[PBE] Ru₆PbGe (P6̄m2, no. 187): volume = 15 Å³/atom
[r2SCAN+rVV10] WC-type TaN: volume = 11 Å³/atom; vs experiment: volume 10.78 Å³/atom (diffraction)
[LDA] In₂GaPSb₂ (Imm2, no. 44): volume = 29 Å³/atom
[PBEsol] Li₄TiCO₆ (C2, no. 5), biaxially strained by -1% in the (001) plane: volume = 10 Å³/atom